Relaxed structures from a DFT study of interstitial Pd in AlAs (F-43m)

They can include metastable forms and reference structures, such as a clean host or a free molecule. Learned potentials proposed many of the starting structures, and made any amorphous part.

A periodic cell (Al27As27Pd), relaxed in r2SCAN with forces of up to 0.16 eV/Å left:
55
Lattice="-8.5181 0 8.5181 0 8.5181 8.5181 -8.5181 8.5181 0" pbc="T T T"
Al -2.844 2.832 0.021
Al -5.692 5.682 0.014
Al -2.849 0.013 2.849
Al -0.018 2.832 2.844
Al -5.695 2.849 2.854
Al -8.535 5.682 2.853
Al -2.853 5.682 2.854
Al -5.697 8.506 2.851
As -4.275 4.266 4.274
As -7.117 7.098 4.273
As -9.954 9.947 4.272
Al -5.697 0.011 5.696
Al -8.53 2.83 5.702
Al -2.854 2.848 5.692
Al -11.317 5.746 5.746
Al -5.696 5.681 5.693
Al -0.011 5.682 5.692
Al -8.52 8.537 5.68
Al -2.849 8.507 5.697
Al -5.706 11.345 5.706
As -7.113 4.257 7.11
As -9.914 7.148 7.148
As -4.274 7.097 7.112
As -12.793 9.945 7.109
As -7.117 9.948 7.119
As -9.951 12.785 7.11
Al -5.704 2.83 8.526
Al -8.534 5.666 8.532
Al -2.852 5.683 8.529
Al -11.385 8.534 8.543
Al -5.678 8.536 8.52
Al -8.532 11.377 8.532
Al -8.532 17.027 8.532
As -7.15 7.15 9.911
As -9.946 9.946 9.944
As -12.817 12.792 9.917
As -9.954 4.259 9.956
As -12.792 7.098 9.951
As -15.632 9.929 9.951
As -4.273 9.948 9.956
As -7.114 12.786 9.952
As -9.957 15.617 9.954
Al -5.746 5.745 11.31
Al -8.544 8.534 11.383
Al -11.359 11.343 11.354
As -9.949 7.098 12.792
As -12.791 9.903 12.791
As -7.112 9.945 12.792
As -15.658 12.795 12.761
As -9.925 12.79 12.816
Pd -12.79 12.875 12.787
As -12.793 15.656 12.786
As -9.952 9.93 15.634
As -15.627 15.617 15.628
As -12.764 12.793 15.66
